DFT-r2SCAN gives cubic AgVF6 (Ia-3, No. 206) an energy of formation of -2.57 eV per atom. Experimentally, ZrMn6Ge6 (P6/mmm) has an ordered moment of 2.06 μB (for Mn, 300 K, neutron powder diffraction). DFT-r2SCAN gives hexagonal ZrMn6Ge6 (P6/mmm, No. 191) a largest atomic moment of 2.44 μB, a magnetisation of 0.00 T, a size of the spin polarisation at Fermi level of 0.00 % and a lead of parallel spins over the best other order of -10.6 meV per magnetic atom. DFT-r2SCAN predicts that Co15Ga16Sn (Fm-3m) has a bulk modulus of 166 GPa. DFT-PBEsol predicts that CdSnSe2 (Pnma) has a density of 5.96 g/cm³ and an energy above competing phases of 45 meV/atom. DFT-r2SCAN predicts that the (110) face of monoclinic Mg4In34CrSnN40 (Pm, No. 6) (non-spin-polarized) has a surface energy of 1.51 J/m². r2SCAN+rVV10 gives the (010) surface of ZrBS (Cmcm) a surface energy of 0.30 J/m². r2SCAN+rVV10 gives rhombohedral CsYS2 (R-3m, No. 166) a net moment of 0.00 μB per atom. As measured, SiO2 (hexagonal quartz-like) has a density of 2.65 g/cm³. As measured, SiO2 (quartz, P3121) has a cohesive energy of 446 kcal/mol, or 6.45 eV per atom (298 K). DFT-r2SCAN predicts that tetragonal silica (SiO2) (I-42d, No. 122) has a density of 2.99 g/cm³, an energy above competing phases of 94 meV/atom and a cohesive energy of 6.38 eV/atom.